With r2SCAN, we obtain for Sr3Rh2Ge7 [Cmmm] a formation energy of -0.51 eV per atom.

Calculations on beta-brass (CuZn) [Pm-3m] with r2SCAN yield an ε$_{2}$^inter(3 eV) of 13 and an ε$_{2}$^inter(5 eV) of 5.0.

With r2SCAN, we obtain for orthorhombic PbHfS$_{3}$ [Pnma] a 11 component of the elastic stiffness tensor in Voigt notation of 40.0 GPa, a 12 component of the elastic stiffness tensor in Voigt notation of 19.5 GPa, a 13 component of the elastic stiffness tensor in Voigt notation of 19.5 GPa, a 22 component of the elastic stiffness tensor in Voigt notation of 113 GPa, a 23 component of the elastic stiffness tensor in Voigt notation of 15.4 GPa and a 33 component of the elastic stiffness tensor in Voigt notation of 49.3 GPa.

With r2SCAN, we obtain for Pt8Ga2Si [C2/m] a formation energy of -0.50 eV per atom.

With r2SCAN, we obtain for rhombohedral Na$_{2}$SrGeS$_{4}$ [R3c] a calculated bandgap of 3.18 eV. Experimentally, Na2SrGeS4 (R3c) has a band gap of 3.8 eV (powder, optical absorption edge).

With r2SCAN+rVV10, we obtain for trigonal CdZnTeSe [P3m1] a hole effective mass in the ab plane of 0.55 mₑ and a m$_{h}$* along c of 2.6 mₑ.

Calculations on monoclinic CaFe$_{3}$F$_{9}$ [P2$_{1}$/m] with r2SCAN+U yield a Néel transition temperature of 84 K, a mean-field critical temperature of 213 K, a Curie–Weiss temperature of -184 K, a bandwidth of the spin-wave dispersion of 30 meV, a maximum spin wave speed c$_{max}$ of 6.0 km s⁻¹ and a spin-wave velocity along the slowest direction of 1.9 km s⁻¹.

Calculations on RbIF4 [C2/c] with r2SCAN yield a mean atoms-in-molecules (AIM) basin volume for Rb of 26.4 Å3, a mean atoms-in-molecules (AIM) basin volume for I of 24.6 Å3 and a mean atoms-in-molecules (AIM) basin volume for F of 17.0 Å3.

With r2SCAN+rVV10, we obtain for cubic MoF$_{6}$ a volume per atom of 18.1 Å³/atom. Measurements on MoF6 (Pnma) find a volume of 14.84 Å³/atom (diffraction).

Calculations on orthorhombic NaMnUSe$_{4}$ [Imma] with r2SCAN+rVV10 yield a net spin moment of 0.86 μB per atom.

With HSE06, we obtain for Hg3BrF [Imm2] a calculated bandgap of 1.46 eV.

Calculations on trigonal BaSn(AsO$_{4}$)$_{2}$ [P-3] with r2SCAN yield a principal component of the electric field gradient at the arsenic site of -6.68 ×10²¹ V/m², an As-site field-gradient asymmetry parameter of 0.00, an unsigned quadrupole coupling constant (QCC) of As of 50.2 MHz and a frequency of the uppermost As NQR line of 25.1 MHz.

With r2SCAN, we obtain for monoclinic FePdCu [P2$_{1}$/m] a magnetic moment on the iron atom of 3.19 μ_B, a magnetic moment on the palladium atom of 0.24 μ_B and a magnetic moment on the copper atom of 0.05 μ_B.

With r2SCAN, we obtain for rhombohedral Li$_{2}$AgGe [R-3m] a mean Bader charge on lithium atoms of 0.86 e, a mean Bader charge on silver atoms of -0.75 e and a mean Bader charge on germanium atoms of -0.96 e.

With r2SCAN, we obtain for ScZrGa6 [P4/mmm] an unsigned quadrupole coupling constant (QCC) of Zr of 1.57 MHz and a frequency of the uppermost Zr NQR line of 0.472 MHz.

Calculations on tetragonal Y$_{2}$Ni$_{4}$Ge$_{3}$Sb [P-4m2] with r2SCAN yield an Y 4d orbital occupancy per atom of 2.1, a DOS-weighted average of E − E$_{F}$ over occupied Y 4d states of -2.81 eV, a Ni 3d orbital occupancy per atom of 8.9, a DOS-weighted average of E − E$_{F}$ over occupied Ni 3d states of -2.14 eV, a Ge 4s orbital occupancy per atom of 1.4 and a DOS-weighted average of E − E$_{F}$ over occupied Ge 4s states of -9.18 eV.